DFT (LDA) run on tetragonal GeS2 (space group I-42d, tetragonal) finished: effective mass of electrons = 0.63 m₀
PET-OMat-S (machine-learned potential) run on NiAgCu2 (space group P4/mmm) finished: lowest zone-center optical phonon frequency (negative if imaginary) = 121.9 cm-1
DFT (LDA) run on rhombohedral Al4C3, +0.75% uniaxial strain along [0001] finished: V/N = 11.3 Å^3/atom; vs measured: unstrained Al4C3 (R-3m): volume 11.42 Å³/atom (diffraction)
DFT-r2SCAN run on BGaP2 (space group P3m1, trigonal) finished: effective mass of electrons = 0.31 m₀
DFT-r2SCAN run on hexagonal CW, +3% biaxial strain in the (0001) plane, other dimensions held finished: electronic density of states near the Fermi level (within about 0.2 eV) = 0.148 states/eV per atom, direction-averaged ωp = 3.049 eV, ab-plane unscreened plasma frequency = 3.244 eV, bare c-axis plasma frequency ωp,c = 2.617 eV, bulk resistivity × MFP, directional mean = 28.14 10⁻¹⁶ Ω m², in-plane ρλ product = 24.73 10⁻¹⁶ Ω m²
DFT-PBEsol run on N2ScZr (space group Pmmn, orthorhombic), 2 + 2 superlattice finished: Debye temperature from elastic constants = 800.5 K
revPBE run on GaBAs2 (space group R3m), -0.75% biaxial strain in the (0001) plane finished: V/N = 18.9 Å^3/atom
DFT-PBE run on CNNaO (space group R3m, rhombohedral) finished: V/N = 14.9 Å^3/atom; vs measured: volume 13.93 Å³/atom (diffraction)
GW (G₀W₀@PBE) run on α-Li3Sb finished: theoretical E_gap = 1.14 eV; vs measured: band gap 1.0 eV (α, Na3As type, thermal gap, approximate)
r2SCAN+D3(BJ) run on CsCl-type CsI (space group Pm-3m, cubic) finished: V/N = 47.6 Å^3/atom; vs measured: volume 47.62 Å³/atom (diffraction)
HSE06@PBE run on alpha-KHF2 (space group I4/mcm), at 16 GPa finished: theoretical E_gap = 10.74 eV
PET-OMAD-S (machine-learned potential) run on TiHfCN (space group P4/mmm) finished: single-crystal elastic constant C44 = 141.9 GPa, ν (Hill average) = 0.218, isotropic aggregate VP = 7.076 km/s, vt (polycrystal) = 4.250 km/s, Debye temperature from elastic constants = 634.4 K; vs measured: TiHfCN (alloy, Fm-3m): Poisson's ratio 0.21 (sound velocity)
DFT-PBE run on rock-salt TiN (space group Fm-3m), -2.4% uniaxial strain along [110] finished: electronic density of states near the Fermi level (within about 0.2 eV) = 0.424 states/eV per atom, mean Fermi velocity ⟨vF⟩ = 6.931 10⁵ m/s, direction-averaged ωp = 7.691 eV, bulk resistivity × MFP, directional mean = 6.033 10⁻¹⁶ Ω m², strain-induced change in total energy = 7.863 meV/atom, uniaxial normal stress (compression negative) = -11.11 GPa; vs measured: unstrained TiN (Fm-3m): plasma energy 7 eV
PET-MAD-S 1.6 (machine-learned potential) run on AlNaSi (space group P4/nmm, tetragonal) finished: formation energy = -0.14 eV per atom
DFT-PBEsol run on BrLiO3 (space group R3m, rhombohedral) finished: εs = 5.1
DFT-PBEsol run on O8P2ScY (space group I-4m2, tetragonal) finished: bulk elastic modulus = 153 GPa
DFT-PBEsol run on Mg2Zn (space group Fm-3m, cubic) finished: V/N = 21.8 Å^3/atom
DFT-PBEsol run on B2 HfRu (space group Pm-3m) finished: calculated density = 14.04 g/cm3, average nearest-neighbor distance ⟨dNN⟩ = 2.780 Å, lattice parameter along the a axis = 3.210 Å, Hf-site bond length averaged over the 8 nearest neighbours = 2.780 Å; vs measured: a = 3.225 Å (diffraction)
DFT-PBEsol run on fluorite-type LaH2 (space group Fm-3m), at 2.5 GPa finished: ρ(300 K) = 15.4 micro-ohm cm; vs measured: LaH2 (Fm-3m) at ambient pressure: resistivity 30 μΩ cm (295 K)
PET-OMAD-S (machine-learned potential) run on C15 Ir2La finished: polycrystalline shear modulus in the Voigt-Reuss-Hill approximation = 55.21 GPa, modulus of elasticity (Hill average) = 149.8 GPa, single-crystal elastic constant C11 = 228.7 GPa, single-crystal elastic constant C12 = 146.9 GPa, single-crystal elastic constant C44 = 67.49 GPa, ν (Hill average) = 0.357
DFT-PBEsol run on ordered Mg0.5Cd0.5Se (space group R3m, rhombohedral) finished: V/N = 27.2 Å^3/atom
DFT-PBEsol run on Cu2Li (space group P6/mmm, hexagonal) finished: calculated density = 6.098 g/cm3, average nearest-neighbor distance ⟨dNN⟩ = 2.413 Å, lattice parameter along the a axis = 4.171 Å, length of lattice vector c = 2.422 Å, Li-site bond length averaged over the 12 nearest neighbours = 2.650 Å
DFT (LDA) run on Pb2Se2TeZn (space group I4/mmm, tetragonal) finished: formation energy = -0.36 eV per atom
PBEsol on HSE06 bands + SOC run on zinc-blende BP (space group F-43m, cubic) finished: one-third of the trace of the electron mobility tensor at 300 K = 1391 cm2/V·s, electron mobility along the stress direction at 300 K = 1391 cm2/V·s, mean electron mobility transverse to the applied stress at 300 K = 1391 cm2/V·s, directionally averaged hole mobility at 300 K = 1018 cm2/V·s, μh along the stress axis at 300 K = 1018 cm2/V·s, mean transverse hole mobility μh (⊥ loading axis, T = 300 K) = 1018 cm2/V·s; vs measured: electron mobility 40 cm²/(V s) (zincblende, 300 K, approximate), hole mobility 500 cm²/(V s) (1e+18 carriers per cm³, 295 K)